DD-r2SCANH run on Hg2TeBr3 in P21/c, In substituting for Hg (4-fold site), 6.25% In finished: theoretical largest gap near EF = 1.732 eV, theoretical E_LUMO − E_HOMO = 1.227 eV, net magnetic moment of the simulation cell (spin only) = 1 Bohr magnetons, largest on-site spin moment = 0.318 Bohr magnetons; vs observed: undoped Hg2TeBr3 (P21/c): band gap 2.03 eV (optical absorption edge)
r2SCAN+rVV10 run on α-cristobalite GeO₂ in P4₁2₁2, No. 92, (100) facet, slab thickness = 12.5 Å finished: ionization potential = 8.63 eV
DFT (LDA) run on In3AlGa3P2As5 in Cm (remark: doubtful: it includes the strain energy of another functional's geometry) finished: formation energy from the elements = -0.29 eV/atom
DFT (r2SCAN) run on orthorhombic VSr₃N₃ in Cmcm, No. 63, neutral v(Sr) center (site 2 of 2), 28-atom supercell, elemental reference states finished: formation enthalpy = 3.43 eV
MACE-MPA-0 (machine-learned potential) run on tetragonal ZnRu₂W in P4/mmm, No. 123, (110) facet, slab thickness = 4.3 Å finished: surface energy per unit area = 2.17 J/m^2
r2SCAN+rVV10 run on monoclinic K₄RbCsBr₆ in C2/m, No. 12 finished: electron band mass = 0.39 mₑ
r2SCAN+D3(BJ) run on hexagonal Nb₄B₂SnS in P-6m2, No. 187, neutral B(S) center, supercell of 32 atoms (remark: doubtful: the average over energy may be far from the value at the Fermi level itself, and can even change the other way) finished: N(E) within ~0.4 eV of EF = 0.380 states/eV per atom
r2SCAN+rVV10 run on Fe12B5Si in Immm, neutral Si-on-Fe antisite (14-fold site), 36-atom cell, from the pure elements (remark: doubtful: it includes the strain energy of another functional's geometry) finished: formation enthalpy = 1.01 eV
DFT (PBEsol) run on BeAgVO4 in I-4, neutral Be-on-Ag antisite, 35-atom cell, from the pure elements finished: formation enthalpy = -1.21 eV
BLYP run on monoclinic ordered In₀.₂Ga₀.₆Al₀.₂Sb in Cm, No. 8, (010) facet, slab thickness = 8.8 Å finished: ionization potential = 4.22 eV
MS0 run on AgCuAl2Se4 in I-42m finished: theoretical minimum direct band gap = 1.125 eV
DFT (r2SCAN) run on rhombohedral PtRb₄As₂ in R-3m, No. 166, (11-20) facet, slab thickness = 14.5 Å finished: N(E) within ~0.2 eV of EF = 0.994 states/eV per atom